Relaxed structures from a DFT study of K on Cd's site in CdS (F-43m)

They can include metastable forms and reference structures, such as a clean host or a free molecule. Learned potentials proposed many of the starting structures, and made any amorphous part.

A periodic cell (Cd26KS27, charge -1), relaxed in r2SCAN:
54
Lattice="-8.8163 0 8.8163 0 8.8163 8.8163 -8.8163 8.8163 0" pbc="T T T"
Cd -5.884 2.954 2.932
Cd -2.969 0.015 2.966
Cd -8.825 5.853 2.997
S -4.405 4.405 4.411
S -7.339 7.345 4.415
S -10.286 10.286 4.415
Cd -5.851 0.014 5.847
Cd -8.829 2.938 5.89
Cd -5.884 5.88 5.88
Cd -8.817 8.819 5.88
Cd -11.746 11.762 5.885
S -7.337 4.399 7.347
S -10.282 7.335 7.35
S -4.413 7.338 7.344
S -13.217 10.286 7.345
S -10.288 13.24 7.345
S -7.347 10.291 7.351
Cd -11.743 2.941 8.801
Cd -3 5.84 8.834
Cd -14.636 5.854 8.804
Cd -8.812 5.862 8.82
Cd -11.751 8.819 8.815
Cd -5.873 8.824 8.819
Cd -14.709 11.738 8.836
Cd -8.813 11.786 8.819
K -8.864 17.397 8.775
S -10.286 4.399 10.295
S -13.217 7.344 10.293
S -7.346 7.343 10.287
S -10.28 10.292 10.285
S -4.411 10.295 10.29
S -13.257 13.186 10.295
S -7.34 13.245 10.291
S -16.085 10.359 10.364
S -10.527 15.924 10.528
Cd -11.752 5.881 11.749
Cd -17.613 11.739 11.74
Cd -14.696 8.847 11.752
Cd -8.814 8.824 11.759
Cd -11.757 11.776 11.767
Cd -14.687 14.694 11.762
S -10.288 7.339 13.22
S -13.239 10.293 13.211
S -7.341 10.294 13.221
S -16.155 13.187 13.193
S -13.227 16.157 13.222
S -10.29 13.2 13.253
Cd -8.799 5.842 14.634
Cd -11.789 8.835 14.661
Cd -14.683 11.777 14.691
Cd -11.769 14.698 14.679
S -15.926 15.929 15.925
S -10.43 10.398 16.018
S -13.197 13.201 16.157

A periodic cell (Cd26KS27, charge +1), relaxed in r2SCAN with forces of up to 0.11 eV/Å left:
54
Lattice="-8.8163 0 8.8163 0 8.8163 8.8163 -8.8163 8.8163 0" pbc="T T T"
Cd -2.922 3.135 0.253
Cd -5.805 2.949 3.011
Cd -5.77 8.517 3.046
Cd -11.734 8.739 2.995
S -4.37 4.506 4.446
S -7.408 7.347 4.433
S -10.301 10.324 4.379
Cd -3.281 8.564 5.537
Cd -2.923 2.982 5.892
Cd -8.562 3.133 5.896
Cd -5.752 6.05 5.909
Cd -14.639 8.739 5.899
Cd -8.855 8.909 5.879
Cd -5.905 11.735 5.933
S -10.324 7.403 7.308
S -13.253 10.324 7.33
S -7.245 4.7 7.355
S -7.337 10.259 7.392
S -10.262 13.249 7.372
S -4.256 7.4 7.492
K -0.941 8.037 7.883
S -9.617 2.082 8.017
Cd -6.053 2.922 8.679
Cd -8.808 6.071 8.824
Cd -11.753 8.91 8.775
Cd -8.787 11.791 8.845
Cd -5.821 14.575 8.798
Cd -5.825 8.898 8.898
Cd -11.834 14.46 9.021
S -8.171 1.611 9.459
S -13.201 7.35 10.222
S -10.24 10.259 10.294
S -13.39 12.984 10.315
S -7.285 13.184 10.345
S -10.277 4.701 10.387
S -7.282 7.401 10.35
S -4.319 10.305 10.363
S -10.43 15.906 10.498
Cd -8.952 2.923 11.578
Cd -11.698 11.734 11.727
Cd -8.735 8.898 11.807
Cd -14.689 14.646 11.761
Cd -8.83 14.573 11.812
Cd -11.726 6.051 11.877
S -13.325 10.286 13.124
S -16.136 12.987 13.061
S -13.224 16.082 13.226
S -7.269 10.306 13.312
S -10.292 13.089 13.319
S -10.143 7.401 13.375
Cd -17.432 14.464 14.616
Cd -11.748 14.671 14.698
S -15.956 15.91 16.021
S -13.13 13.091 16.156

A periodic cell (Cd26KS27, atomic moments summing to 0.7 μB), relaxed in r2SCAN with forces of up to 0.15 eV/Å left:
54
Lattice="-8.8163 0 8.8163 0 8.8163 8.8163 -8.8163 8.8163 0" pbc="T T T"
Cd -5.918 3.103 2.894
Cd -3.043 0.227 3.03
Cd -8.865 5.831 3.112
S -4.407 4.453 4.407
S -7.36 7.37 4.419
S -10.294 10.372 4.467
Cd -5.784 0.226 5.776
Cd -2.9 3.098 5.919
Cd -11.743 5.861 5.889
Cd -5.885 5.916 5.877
Cd -8.83 8.859 5.887
Cd -8.823 2.861 6.002
S -7.339 4.423 7.343
S -10.294 7.357 7.34
S -13.166 10.372 7.342
S -4.425 7.37 7.358
S -7.37 10.323 7.363
S -10.245 13.392 7.387
Cd -11.631 2.864 8.807
Cd -5.992 2.861 8.825
Cd -14.52 5.831 8.772
Cd -8.822 5.892 8.81
Cd -11.747 8.859 8.803
Cd -5.894 8.863 8.82
Cd -8.822 11.839 8.814
K -8.814 16.782 8.822
Cd -3.112 5.837 8.856
S -16.246 10.164 10.204
S -7.391 13.392 10.242
S -10.29 4.424 10.292
S -13.213 7.371 10.272
S -7.344 7.354 10.287
S -10.27 10.322 10.266
S -4.47 10.374 10.285
S -13.307 13.11 10.3
S -10.747 15.895 10.744
Cd -8.81 2.86 11.64
Cd -11.756 5.918 11.744
Cd -5.899 5.858 11.732
Cd -14.74 8.863 11.707
Cd -8.81 8.862 11.739
Cd -11.773 11.737 11.777
S -16.149 13.108 13.14
S -10.276 7.369 13.206
S -13.227 10.217 13.218
S -7.343 10.374 13.162
S -13.226 16.133 13.222
S -10.299 13.108 13.314
Cd -8.777 5.836 14.52
Cd -11.722 8.86 14.728
Cd -14.672 11.732 14.673
S -15.704 15.895 15.705
S -13.136 13.107 16.148
S -10.21 10.155 16.241

A periodic cell (Cd26KS27, charge +2, atomic moments summing to 0.7 μB), relaxed in r2SCAN with forces of up to 0.12 eV/Å left:
54
Lattice="-8.8163 0 8.8163 0 8.8163 8.8163 -8.8163 8.8163 0" pbc="T T T"
Cd -5.883 3.131 2.935
Cd -3.047 0.152 3.033
Cd -5.673 8.521 3.141
S -4.398 4.575 4.42
S -7.454 7.403 4.406
S -10.328 10.393 4.413
Cd -5.786 0.155 5.775
Cd -3.063 8.508 5.752
Cd -2.927 3.108 5.893
Cd -11.738 5.846 5.893
Cd -5.862 6.04 5.892
Cd -8.877 8.944 5.892
Cd -5.869 11.691 5.895
Cd -8.679 3.01 5.997
S -7.33 4.644 7.339
S -10.336 7.417 7.297
S -13.222 10.394 7.31
S -7.367 10.315 7.384
S -10.252 13.382 7.382
S -4.372 7.384 7.499
S -9.611 1.654 8.024
K -8.987 16.408 8.641
Cd -6.058 2.942 8.668
Cd -8.819 6.085 8.814
Cd -11.74 8.943 8.755
Cd -8.811 11.842 8.821
Cd -5.885 8.935 8.894
Cd -11.973 14.483 8.947
Cd -11.636 3.01 8.957
S -8.122 1.567 9.507
S -13.225 7.401 10.178
S -10.291 4.643 10.304
S -7.29 7.4 10.342
S -10.248 10.314 10.265
S -4.416 10.412 10.328
S -13.406 12.946 10.329
S -7.374 13.39 10.257
S -10.796 15.798 10.775
Cd -8.967 2.936 11.574
Cd -8.739 8.934 11.748
Cd -14.72 14.622 11.73
Cd -11.742 6.038 11.77
Cd -11.736 11.691 11.761
Cd -8.908 14.573 11.925
S -16.12 12.942 13.04
S -7.306 10.412 13.218
S -13.238 16.072 13.214
S -10.133 7.381 13.259
S -13.179 10.191 13.267
S -10.318 13.033 13.364
Cd -17.503 14.477 14.474
S -15.672 15.792 15.649
S -13.081 13.032 16.13
Cd -14.52 14.571 17.54

A periodic cell (Cd26KS27, charge +2, atomic moments summing to 0.7 μB), relaxed in r2SCAN with forces of up to 0.11 eV/Å left:
54
Lattice="-8.8163 0 8.8163 0 8.8163 8.8163 -8.8163 8.8163 0" pbc="T T T"
Cd -2.895 3.117 0.234
Cd -5.831 3.012 2.984
Cd -11.781 8.876 3.032
Cd -5.767 8.493 3.052
S -4.381 4.528 4.437
S -7.442 7.343 4.414
S -10.288 10.362 4.402
Cd -3.212 8.577 5.607
Cd -14.599 8.873 5.848
Cd -2.926 3.032 5.891
Cd -8.582 3.112 5.923
Cd -5.786 6.056 5.897
Cd -8.865 8.895 5.885
Cd -5.901 11.694 5.911
S -10.327 7.39 7.307
S -13.229 10.359 7.344
S -7.26 4.689 7.355
S -7.348 10.259 7.383
S -10.251 13.293 7.38
S -4.282 7.402 7.489
S -9.621 1.967 8.014
K -0.72 7.887 8.09
Cd -6.051 2.944 8.691
Cd -8.806 6.068 8.827
Cd -11.747 8.894 8.769
Cd -8.801 11.77 8.829
Cd -5.793 14.545 8.771
Cd -5.846 8.901 8.892
Cd -11.917 14.448 8.954
S -8.161 1.594 9.468
S -13.222 7.345 10.191
S -7.282 7.403 10.35
S -10.248 10.259 10.282
S -4.359 10.343 10.346
S -13.396 12.981 10.336
S -7.329 13.231 10.304
S -10.278 4.69 10.374
S -10.63 15.832 10.641
Cd -8.939 2.942 11.576
Cd -11.72 11.692 11.731
Cd -11.741 6.054 11.846
Cd -8.742 8.899 11.787
Cd -8.862 14.543 11.842
Cd -14.693 14.661 11.753
S -16.11 12.98 13.047
S -13.307 10.24 13.141
S -13.209 16.083 13.235
S -10.147 7.402 13.348
S -7.285 10.341 13.271
S -10.312 13.052 13.327
Cd -17.498 14.445 14.523
Cd -11.733 14.644 14.715
S -15.805 15.825 15.81
S -13.123 13.055 16.136

A periodic cell (Cd26KS27, atomic moments summing to 0.7 μB), relaxed in r2SCAN with forces of up to 0.11 eV/Å left:
54
Lattice="-8.8163 0 8.8163 0 8.8163 8.8163 -8.8163 8.8163 0" pbc="T T T"
Cd -5.906 3.081 2.91
Cd -3.025 0.179 3.025
Cd -8.87 5.839 3.097
S -4.407 4.484 4.409
S -7.367 7.377 4.423
S -10.294 10.363 4.455
Cd -5.79 0.179 5.794
Cd -2.91 3.082 5.907
Cd -5.9 5.928 5.894
Cd -8.84 8.85 5.894
Cd -8.841 2.875 5.973
S -7.346 4.411 7.344
S -10.289 7.343 7.343
S -13.177 10.365 7.341
S -4.428 7.379 7.362
S -7.368 10.319 7.366
S -10.255 13.379 7.378
Cd -11.66 2.877 8.79
Cd -5.978 2.876 8.837
Cd -14.536 5.84 8.762
Cd -8.816 5.871 8.817
Cd -11.737 8.851 8.794
Cd -5.896 8.853 8.837
Cd -8.818 11.835 8.814
K -8.83 16.831 8.804
Cd -3.107 5.841 8.866
S -16.218 10.203 10.229
S -10.288 4.41 10.288
S -7.343 7.343 10.289
S -13.21 7.377 10.266
S -10.264 10.319 10.265
S -4.454 10.364 10.293
S -13.302 13.12 10.305
S -7.377 13.373 10.256
S -10.728 15.878 10.724
Cd -8.796 2.875 11.654
Cd -11.737 5.928 11.734
Cd -14.738 8.858 11.713
Cd -8.794 8.852 11.738
Cd -14.7 14.675 11.748
Cd -11.774 11.723 11.771
S -16.145 13.12 13.145
S -10.268 7.379 13.206
S -13.234 10.233 13.215
S -7.337 10.363 13.179
S -13.223 16.136 13.226
S -10.305 13.12 13.299
Cd -8.766 5.84 14.525
Cd -11.731 8.872 14.718
Cd -14.679 11.724 14.673
Cd -11.749 14.67 14.7
S -15.726 15.879 15.722
S -13.152 13.12 16.143
S -10.242 10.209 16.207

A periodic cell (Cd63KS64, charge -1), relaxed in r2SCAN:
128
Lattice="-11.755 0 11.755 0 11.755 11.755 -11.755 11.755 0" pbc="T T T"
Cd -5.861 5.863 0.021
Cd -5.878 2.943 2.936
Cd -8.823 5.892 2.932
Cd -2.937 5.873 2.935
Cd -2.988 0 2.986
Cd -11.772 8.773 3.001
S -4.411 4.409 4.411
S -7.346 7.348 4.41
S -10.279 10.282 4.409
S -13.233 13.232 4.41
Cd -5.88 0.025 5.877
Cd -8.819 2.943 5.877
Cd -2.937 2.94 5.877
Cd -11.734 5.862 5.895
Cd -5.878 5.882 5.877
Cd -0.024 5.853 5.852
Cd -8.819 8.822 5.875
Cd -5.89 11.739 5.866
Cd -11.758 11.758 5.861
S -7.344 4.409 7.344
S -4.41 7.347 7.346
S -13.224 10.285 7.342
S -10.29 13.224 7.346
S -10.277 7.35 7.352
S -7.352 10.28 7.351
S -16.158 13.232 7.352
S -13.234 16.16 7.354
Cd -8.77 0 8.768
Cd -5.879 2.94 8.818
Cd -8.82 5.873 8.818
Cd -2.934 5.891 8.822
Cd -11.76 8.815 8.814
Cd -5.877 8.821 8.818
Cd -14.696 11.752 8.815
Cd -8.816 11.764 8.816
Cd -11.751 14.702 8.818
S -10.279 4.405 10.279
S -13.223 7.34 10.287
S -7.353 7.348 10.277
S -16.169 10.285 10.286
S -10.286 10.284 10.285
S -4.408 10.28 10.278
S -19.1 13.232 10.277
S -13.225 13.225 10.286
S -7.344 13.224 10.29
S -16.156 16.16 10.276
S -10.291 16.176 10.291
S -13.232 19.119 10.279
Cd -5.904 5.852 11.732
Cd -20.51 8.774 11.737
Cd -14.696 8.815 11.75
K -11.799 23.321 11.717
Cd -11.756 5.858 11.754
Cd -8.815 8.816 11.759
Cd -17.65 11.758 11.752
Cd -11.756 11.757 11.755
Cd -5.858 11.759 11.756
Cd -20.57 14.698 11.772
Cd -14.693 14.702 11.76
Cd -8.818 14.702 11.75
Cd -11.755 17.671 11.755
Cd -14.762 20.521 11.776
S -13.231 4.406 13.231
S -10.288 7.341 13.222
S -16.159 7.35 13.233
S -19.102 10.282 13.231
S -13.225 10.284 13.224
S -7.342 10.287 13.222
S -16.165 13.224 13.221
S -10.286 13.225 13.224
S -4.409 13.234 13.232
S -19.093 16.169 13.228
S -13.22 16.176 13.22
S -7.355 16.162 13.233
S -16.227 19.036 13.233
S -10.279 19.12 13.231
S -21.929 13.334 13.336
S -13.481 21.791 13.479
Cd -17.636 8.823 14.691
Cd -11.751 8.816 14.695
Cd -20.561 11.782 14.704
Cd -14.694 11.764 14.695
Cd -8.816 11.752 14.694
Cd -23.493 14.699 14.695
Cd -17.64 14.697 14.695
Cd -11.76 14.702 14.693
Cd -20.571 17.624 14.694
Cd -14.7 17.642 14.699
Cd -17.629 20.566 14.697
S -13.234 7.349 16.157
S -16.159 10.28 16.158
S -10.289 10.286 16.169
S -19.083 13.228 16.183
S -13.221 13.225 16.166
S -7.353 13.234 16.157
S -22.038 16.17 16.173
S -16.166 16.158 16.163
S -10.277 16.162 16.155
S -13.235 19.044 16.219
S -19.107 19.094 16.159
S -16.211 22.026 16.207
Cd -14.692 8.822 17.633
Cd -20.571 14.697 17.626
Cd -14.698 14.699 17.638
Cd -17.634 17.633 17.631
Cd -20.569 20.566 17.637
Cd -14.7 20.568 17.624
Cd -11.755 11.759 17.652
S -22.033 19.038 19.039
S -13.233 10.28 19.102
S -16.207 13.23 19.059
S -10.278 13.234 19.101
S -19.104 16.158 19.099
S -13.233 16.181 19.081
S -16.163 19.096 19.102
S -19.06 22.026 19.056
Cd -14.733 11.781 20.534
Cd -23.49 20.522 20.505
Cd -17.628 14.699 20.567
Cd -11.771 14.713 20.558
Cd -20.568 17.642 20.566
Cd -14.698 17.626 20.567
Cd -17.641 20.568 20.565
S -21.791 21.795 21.788
S -13.387 13.376 21.879
S -16.186 16.182 22.032
S -19.047 19.045 22.03
Cd -14.708 14.715 23.493

A periodic cell (Cd63KS64, charge +1), relaxed in r2SCAN:
128
Lattice="-11.755 0 11.755 0 11.755 11.755 -11.755 11.755 0" pbc="T T T"
Cd -2.961 3.176 0.228
Cd -5.866 2.946 2.959
Cd -8.783 5.867 2.97
Cd -3.051 6.073 3.059
Cd -8.593 11.374 3.16
S -13.251 13.264 4.339
S -4.429 4.456 4.425
S -7.346 7.409 4.408
S -10.383 10.261 4.415
Cd -0.037 5.767 5.755
Cd -8.908 14.707 5.846
Cd -8.794 2.946 5.887
Cd -2.953 2.95 5.857
Cd -5.867 5.952 5.887
Cd -8.837 8.846 5.89
Cd -11.821 11.827 5.855
S -7.329 4.457 7.325
S -10.323 7.41 7.31
S -13.269 10.308 7.288
S -7.332 10.33 7.335
S -16.186 13.246 7.322
S -10.319 13.232 7.339
S -13.253 16.177 7.333
S -4.396 7.43 7.358
Cd -3.435 11.388 8.32
Cd -8.694 6.074 8.704
Cd -5.896 2.951 8.8
Cd -11.526 3.177 8.793
Cd -14.7 5.897 8.808
Cd -2.941 5.921 8.811
Cd -11.79 8.889 8.783
Cd -14.73 11.759 8.779
Cd -8.832 11.781 8.803
Cd -11.784 14.717 8.815
Cd -5.871 8.875 8.851
Cd -5.932 14.724 8.861
S -10.189 4.739 10.229
S -13.272 7.425 10.236
S -16.221 10.308 10.239
S -7.312 7.436 10.313
S -10.305 10.32 10.265
S -13.255 13.226 10.253
S -7.365 13.232 10.298
S -19.169 13.264 10.258
S -16.175 16.177 10.256
S -10.299 16.171 10.274
S -13.23 19.152 10.279
S -4.344 10.298 10.363
K -1.086 11.011 10.669
S -12.583 2.13 10.926
Cd -9.005 2.984 11.594
Cd -5.999 5.766 11.717
Cd -11.778 6.024 11.731
Cd -14.725 8.889 11.718
Cd -17.653 11.827 11.688
Cd -11.773 11.798 11.735
Cd -14.693 14.718 11.724
Cd -11.764 17.655 11.744
Cd -8.815 20.46 11.698
Cd -8.824 8.896 11.755
Cd -5.858 11.834 11.778
Cd -8.837 14.727 11.767
Cd -5.854 17.6 11.754
Cd -14.786 20.367 11.944
S -11.134 1.685 12.374
S -19.094 10.262 13.126
S -16.198 7.409 13.185
S -10.281 7.434 13.228
S -13.243 10.32 13.203
S -7.324 10.334 13.219
S -16.169 13.233 13.189
S -10.291 13.233 13.218
S -19.251 16.062 13.164
S -13.234 16.172 13.21
S -7.329 16.156 13.233
S -10.262 19.058 13.246
S -13.28 4.739 13.32
S -4.357 13.253 13.25
S -16.328 18.939 13.273
S -13.365 21.856 13.367
Cd -11.915 2.984 14.504
Cd -8.869 5.872 14.64
Cd -17.663 14.707 14.601
Cd -17.618 8.846 14.671
Cd -5.928 8.809 14.696
Cd -11.754 8.896 14.686
Cd -14.706 11.781 14.676
Cd -8.815 11.781 14.694
Cd -11.741 14.727 14.672
Cd -14.731 17.58 14.714
Cd -11.809 20.459 14.693
Cd -14.713 23.435 14.726
S -22.1 16.063 16.014
S -13.211 13.232 16.143
S -19.202 13.253 16.062
S -19.141 19.048 16.123
S -13.197 7.437 16.197
S -16.174 10.33 16.176
S -10.29 10.334 16.184
S -7.343 13.238 16.165
S -16.219 16.102 16.15
S -10.275 16.156 16.179
S -13.263 19.009 16.205
S -16.223 22.004 16.179
Cd -17.721 11.828 17.543
Cd -8.813 8.809 17.581
Cd -14.658 8.876 17.638
Cd -5.884 11.76 17.625
Cd -14.648 14.723 17.577
Cd -17.66 17.619 17.604
Cd -14.726 20.542 17.606
Cd -11.731 11.835 17.651
Cd -11.754 17.6 17.655
S -21.992 18.94 18.937
S -16.246 13.309 19.018
S -19.114 16.102 19.045
S -19.085 22.004 19.041
S -13.232 16.129 19.135
S -16.186 19.061 19.077
S -13.147 10.3 19.165
S -10.258 13.254 19.152
Cd -20.551 17.581 20.532
Cd -23.32 20.369 20.478
Cd -17.658 20.542 20.538
Cd -20.538 23.435 20.551
S -21.898 21.858 21.899
S -16.128 16.129 22.031
S -19.06 19.009 22

A periodic cell (Cd26KS27, charge -1), relaxed in r2SCAN:
54
Lattice="-8.8163 0 8.8163 0 8.8163 8.8163 -8.8163 8.8163 0" pbc="T T T"
Cd -2.963 0.017 2.96
Cd -8.83 5.843 2.993
S -4.409 4.405 4.408
S -7.344 7.34 4.414
S -10.293 10.293 4.415
Cd -5.855 0.017 5.852
Cd -2.934 2.955 5.883
Cd -5.882 5.883 5.879
Cd -8.819 8.827 5.871
S -7.341 4.403 7.341
S -10.287 7.342 7.346
S -4.416 7.342 7.341
S -13.219 10.293 7.341
S -7.352 10.291 7.349
S -10.291 13.24 7.343
Cd -5.891 2.936 8.824
Cd -14.638 5.841 8.802
Cd -8.82 5.866 8.813
Cd -2.989 5.856 8.825
Cd -11.762 8.826 8.813
Cd -5.88 8.823 8.816
Cd -8.819 11.787 8.813
K -8.766 17.416 8.862
S -10.293 4.403 10.291
S -13.219 7.339 10.288
S -7.349 7.336 10.284
S -10.283 10.29 10.28
S -4.42 10.289 10.291
S -13.25 13.197 10.288
S -7.344 13.237 10.288
S -16.031 10.395 10.416
S -10.515 15.932 10.518
Cd -8.81 2.933 11.74
Cd -5.886 11.769 11.747
Cd -11.754 5.883 11.751
Cd -14.67 8.834 11.778
Cd -8.817 8.823 11.754
Cd -11.766 11.773 11.758
Cd -14.682 14.696 11.769
S -10.292 7.342 13.218
S -13.211 10.284 13.238
S -7.342 10.289 13.214
S -16.163 13.195 13.197
S -13.221 16.161 13.226
S -10.289 13.182 13.259
Cd -8.809 5.854 14.643
Cd -11.751 8.842 14.7
Cd -8.828 11.736 14.713
Cd -14.692 11.773 14.682
Cd -11.766 14.691 14.683
S -15.927 15.928 15.93
S -10.363 10.355 16.086
S -13.188 13.18 16.159
Cd -11.735 11.735 17.621

A periodic cell (Cd26KS27, net moment 1 μB), relaxed in HSE06:
54
Lattice="-8.8163 0 8.8163 0 8.8163 8.8163 -8.8163 8.8163 0" pbc="T T T"
Cd -5.92 3.093 2.896
Cd -3.042 0.211 3.03
Cd -8.882 5.83 3.118
S -4.409 4.479 4.407
S -7.371 7.374 4.421
S -10.292 10.368 4.455
Cd -5.785 0.211 5.777
Cd -2.9 3.091 5.916
Cd -11.738 5.846 5.895
Cd -5.903 5.922 5.895
Cd -8.834 8.854 5.889
Cd -8.845 2.865 5.99
S -10.292 7.349 7.341
S -13.177 10.37 7.342
S -7.353 4.409 7.35
S -4.426 7.374 7.364
S -7.366 10.324 7.361
S -10.249 13.398 7.385
Cd -14.517 5.83 8.749
Cd -11.641 2.866 8.785
Cd -5.988 2.871 8.844
Cd -8.818 5.888 8.814
Cd -11.743 8.854 8.8
Cd -5.895 8.855 8.826
Cd -8.819 11.832 8.812
K -8.813 16.787 8.818
Cd -3.121 5.836 8.876
S -16.216 10.194 10.233
S -7.388 13.396 10.245
S -10.282 4.409 10.279
S -13.212 7.372 10.262
S -7.344 7.353 10.288
S -10.269 10.325 10.267
S -4.462 10.373 10.286
S -13.308 13.112 10.307
S -10.763 15.884 10.763
Cd -8.79 2.871 11.647
Cd -5.905 5.845 11.727
Cd -11.735 5.923 11.731
Cd -14.73 8.871 11.719
Cd -8.805 8.855 11.738
Cd -11.776 11.736 11.777
S -16.142 13.113 13.14
S -10.264 7.375 13.209
S -13.226 10.236 13.224
S -7.345 10.371 13.171
S -13.228 16.109 13.221
S -10.306 13.109 13.313
Cd -8.756 5.834 14.512
Cd -11.724 8.87 14.724
Cd -14.674 11.736 14.671
S -15.688 15.884 15.684
S -13.138 13.11 16.141
S -10.233 10.183 16.213

A periodic cell (Cd26KS27, net moment 1 μB), relaxed in HSE06:
54
Lattice="-8.8163 0 8.8163 0 8.8163 8.8163 -8.8163 8.8163 0" pbc="T T T"
Cd -5.933 3.138 2.892
Cd -3.061 0.213 3.053
Cd -8.902 5.859 3.119
S -4.417 4.5 4.413
S -7.381 7.382 4.435
S -10.318 10.379 4.479
Cd -5.787 0.284 5.784
Cd -2.898 3.138 5.928
Cd -11.739 5.838 5.903
Cd -5.915 5.928 5.908
Cd -8.847 8.863 5.895
Cd -8.862 2.863 6.003
S -10.3 7.351 7.346
S -7.363 4.412 7.358
S -4.44 7.382 7.376
S -7.377 10.329 7.371
S -13.165 10.404 7.351
S -10.236 13.436 7.39
Cd -14.483 5.824 8.74
Cd -11.637 2.829 8.807
Cd -8.831 5.885 8.825
Cd -11.744 8.867 8.796
Cd -5.904 8.863 8.839
Cd -8.818 11.855 8.81
K -8.775 16.693 8.783
Cd -6.008 2.869 8.858
Cd -3.123 5.863 8.896
S -16.239 10.153 10.213
S -7.393 13.436 10.232
S -10.293 4.403 10.29
S -7.348 7.35 10.296
S -13.205 7.379 10.256
S -10.261 10.335 10.258
S -4.484 10.379 10.312
S -13.31 13.112 10.306
S -10.759 15.924 10.756
Cd -8.812 2.833 11.635
Cd -5.907 5.838 11.735
Cd -11.74 5.93 11.735
Cd -14.739 8.861 11.718
Cd -8.8 8.867 11.736
Cd -11.775 11.729 11.771
S -16.147 13.08 13.126
S -10.257 7.379 13.202
S -13.22 10.22 13.22
S -7.351 10.402 13.161
S -10.309 13.11 13.31
S -13.267 16.109 13.265
Cd -8.744 5.826 14.48
Cd -11.72 8.861 14.737
Cd -14.675 11.717 14.672
S -15.621 15.864 15.62
S -13.126 13.078 16.146
S -10.212 10.147 16.24

A periodic cell (Cd26KS27, charge +2, net moment 1 μB), relaxed in HSE06:
54
Lattice="-8.8163 0 8.8163 0 8.8163 8.8163 -8.8163 8.8163 0" pbc="T T T"
Cd -5.88 3.14 2.938
Cd -3.05 0.155 3.037
Cd -5.667 8.503 3.149
S -4.402 4.593 4.416
S -7.448 7.398 4.417
S -10.333 10.394 4.417
Cd -3.079 8.494 5.736
Cd -5.781 0.157 5.77
Cd -2.936 3.12 5.883
Cd -11.725 5.839 5.906
Cd -5.872 6.029 5.898
Cd -8.878 8.94 5.891
Cd -5.873 11.69 5.899
Cd -8.674 3.016 5.987
S -7.338 4.63 7.348
S -10.329 7.417 7.303
S -13.217 10.395 7.303
S -7.371 10.311 7.387
S -10.252 13.374 7.381
S -4.385 7.38 7.486
S -9.607 1.68 8.027
Cd -6.043 2.951 8.666
K -8.966 16.386 8.663
Cd -8.819 6.08 8.814
Cd -11.74 8.939 8.755
Cd -8.809 11.839 8.823
Cd -5.883 8.932 8.892
Cd -11.978 14.491 8.938
Cd -11.645 3.016 8.961
S -8.122 1.604 9.508
S -13.216 7.396 10.185
S -10.283 4.629 10.296
S -7.297 7.403 10.334
S -10.244 10.311 10.262
S -4.42 10.413 10.334
S -13.393 12.964 10.326
S -7.373 13.389 10.258
S -10.824 15.782 10.8
Cd -8.968 2.946 11.59
Cd -5.916 5.804 11.718
Cd -8.741 8.93 11.75
Cd -11.735 6.026 11.761
Cd -11.732 11.691 11.758
Cd -8.906 14.578 11.93
S -16.123 12.962 13.055
S -10.146 7.378 13.247
S -7.3 10.412 13.213
S -13.236 16.047 13.216
S -13.185 10.188 13.262
S -10.313 13.046 13.356
Cd -17.512 14.487 14.469
S -15.647 15.778 15.621
S -13.091 13.043 16.135
Cd -14.517 14.576 17.541

A periodic cell (Cd26KS27, net moment 1 μB), relaxed in DD-RSH-CAM:
54
Lattice="-8.8163 0 8.8163 0 8.8163 8.8163 -8.8163 8.8163 0" pbc="T T T"
Cd -5.923 3.095 2.893
Cd -3.044 0.218 3.032
Cd -8.88 5.828 3.121
S -4.409 4.479 4.407
S -7.37 7.376 4.42
S -10.29 10.372 4.457
Cd -5.783 0.218 5.775
Cd -2.898 3.094 5.918
Cd -11.735 5.843 5.898
Cd -5.903 5.923 5.895
Cd -8.833 8.854 5.89
Cd -8.846 2.861 5.994
S -10.291 7.35 7.342
S -13.175 10.375 7.344
S -7.353 4.41 7.35
S -4.426 7.377 7.363
S -7.367 10.324 7.362
S -10.247 13.403 7.387
Cd -11.638 2.863 8.783
Cd -5.991 2.868 8.845
Cd -14.514 5.828 8.751
Cd -8.818 5.888 8.814
Cd -11.743 8.854 8.8
Cd -5.896 8.855 8.825
Cd -8.819 11.832 8.813
K -8.813 16.789 8.818
Cd -3.125 5.834 8.875
S -16.225 10.182 10.225
S -7.391 13.401 10.242
S -10.282 4.41 10.279
S -13.213 7.374 10.263
S -7.345 7.354 10.288
S -10.269 10.325 10.266
S -4.464 10.377 10.283
S -13.31 13.109 10.306
S -10.762 15.89 10.761
Cd -8.789 2.868 11.643
Cd -5.908 5.841 11.725
Cd -11.735 5.923 11.732
Cd -14.731 8.871 11.718
Cd -8.806 8.855 11.737
Cd -11.776 11.735 11.777
S -16.143 13.11 13.138
S -10.265 7.377 13.209
S -13.226 10.236 13.224
S -7.348 10.375 13.169
S -13.229 16.106 13.221
S -10.306 13.106 13.315
Cd -8.758 5.831 14.508
Cd -11.723 8.87 14.725
Cd -14.674 11.735 14.671
S -15.69 15.89 15.685
S -13.136 13.107 16.142
S -10.225 10.172 16.222
